compound & symmetry & system & experimental value & functional & mean atomic volume [Å³ per atom] \\
\hline
monoclinic Hf$_{4}$ZrW$_{3}$C$_{8}$ & Cm & (001)-plane biaxial strain: -1.2% & - & SevenNet-0 (machine-learned potential) & 11.7 \\
monoclinic YNbO$_{4}$ & P2$_{1}$ & (100)-plane biaxial strain: -2.4% & unstrained YNbO4 (C2/c): volume = 12.22 Å³/atom (diffraction) & GGA-PBEsol & 11.4 \\